Calculated properties

Formula  Symmetry  System  Functional  Remark  Result  experiment
Cd₃Zn₃S₂Se₄  P3m1  ε_[11̄00] = -1.6%, uniaxial  HSE  -  unit cell dimension a 4.071 Å; lattice constant c 20.44 Å; theoretical density 5.112 g/cm3; avg. NN distance rNN 2.474 Å; shortest Cd–X distance (X in the first shell) 2.530 Å; longest center-to-vertex distance in the Cd coordination polyhedron 2.654 Å  -
MgHg₄S₄Se  R3m  -  GGA-PBEsol  without LO-TO splitting  highest-frequency Γ mode without LO–TO splitting 348 1/cm  -
copper indium gallium sulfide Cu₂InGaS₄  I4̄  shear strain of +1.8% between the [001] and [110] directions  PET-OMat-S (machine-learned potential)  -  lowest optical-branch frequency at the BZ center (negative for an imaginary mode) 69.15 1/cm  -
BaScAu₂Ga₂ intermetallic  P3̄m1  -  HISS  -  lowest optical-branch frequency at the BZ center (negative for an imaginary mode) 57.59 1/cm  -
indium gallium aluminum nitride InGaAl₂N₄  Amm2  -  PET-OMAD-S (machine-learned potential)  -  elastic Debye temperature θD 589.0 K  -
strontium hafnium oxide Sr₂Hf₃O₈  C2/m  at a pressure of 3 GPa  r²SCAN  -  calculated minimum vertical band gap 5.099 eV  -
beryllium osmium silicide BeOsSi  I4mm  -  N12  -  compression modulus 260 GPa  -
KNa2RbAg2Bi2  Pm  -  r²SCAN  -  average electron effective mass 0.18 m₀  -
CaLaZn₃In intermetallic  P3m1  -  GGA-PBEsol  -  compression modulus 49 GPa  -
molybdenum tantalum vanadium carbide Mo₂TaVC₂  Cm  -  PET-OMat-S (machine-learned potential)  -  formation enthalpy -0.30 eV per atom  -
strontium zinc oxide  R3̄m  biaxial ε∥ = +2.4%, (0001) plane  rigid-ion Morse (force field)  doubtful: it relaxed to a cell whose proportions differ from the given one's by over 8%  V/N 20.4 Å3/atom  unstrained SrZnO2 (Pnma): volume 13.90 Å³/atom (diffraction)
magnesium gallium selenide  R3̄m  -  r2SCAN+D3(BJ)  -  theoretical density 4.751 g/cm3; avg. NN distance rNN 2.405 Å; unit cell dimension a 3.881 Å; lattice constant c 38.55 Å; Ga-site bond length averaged over the 4 nearest neighbours 2.440 Å  a = 3.95, c = 38.893 Å
KIn4I5  I4/m  -  r²SCAN  -  average electron effective mass 0.36 m₀  -
sodium lutetium sulfide  R3̄m  biaxial ε∥ = +3%, (0001) plane  LDA  -  calculated band-gap energy 2.24 eV  -
In6SbAs5  Cm  -  optB86b-vdW  -  DOS within ~0.4 eV of EF 0.085 states/eV per atom  -
cadmium(II) oxide  Fm3̄m  biaxial ε∥ = -1.2%, (001) plane  MS-B86bl  -  DOS within ~0.2 eV of EF 0.166 states/eV per atom; mean carrier speed at the Fermi energy 2.183 10⁵ m/s; strain-induced change in total energy 2.565 meV/atom; half-trace of the in-plane stress tensor (compression negative) -2.462 GPa  -